| Formula | Symmetry | Functional | Formation energy [eV/atom] | observed |
|---|---|---|---|---|
| C14 Mn$_2$Hf | P6$_3$/mmc, no. 194 | optB86b-vdW | -0.3 | formation enthalpy = -60.9 kJ/mol (powder, high-temperature direct synthesis calorimetry) |
| smithsonite (ZnCO$_3$) | R$\bar{3}$c, no. 167 | B3LYP | -1.5 | formation enthalpy = -194.2 kcal/mol (precipitated) |
| Cu$_2$BaGeS$_4$ | P3$_1$21, no. 152 | BLYP | -0.9 | - |
| La$_5$Ge$_3$ | P6$_3$/mcm, no. 193 | DFT-LDA | -0.7 | - |
| MnBaO$_3$ | P6$_3$mc, no. 186 | revPBE | -2.2 | - |
| L12 LuPt3 | Pm-3m | RPBE | -1.0 | - |
| molybdite (MoO$_3$) | - | BEEF-vdW, with its ensemble's spread | -1.9 | formation enthalpy = -745.2 kJ/mol (molybdite, 298 K) |
| ZnIn2Te4 | I-4 | vdW-DF3-opt2 | -0.3 | - |
| AlTa$_4$C$_3$ MAX phase | - | revPBE | -0.5 | - |
| LiCsSO$_4$ | Pnma, no. 62 | r²SCAN+D3 | -2.1 | - |
| monoclinic AlNa$_3$F$_6$ | - | RPBE | -3.0 | formation enthalpy = -3317 kJ/mol (monoclinic, 298.15 K) |
| α-Na$_2$B$_4$O$_7$ | P$\bar{1}$, no. 2 | r²SCANh | -2.5 | formation enthalpy = -777.7 kcal/mol, or -2.594 eV/atom (298 K, crystalline) |
| GdNO$_5$H$_2$ | P2$_1$, no. 4 | r²SCANh | -1.6 | - |
| La$_2$O$_6$S | C2/c, no. 15 | BLYP | -2.7 | - |
| HgPt | P4/mmm, no. 123 | B3LYP | 0.1 | - |
| chalcopyrite SnCdP$_2$ | I$\bar{4}$2d, no. 122 | GGA-PBE | -0.1 | formation enthalpy = -89.8 kJ/mol |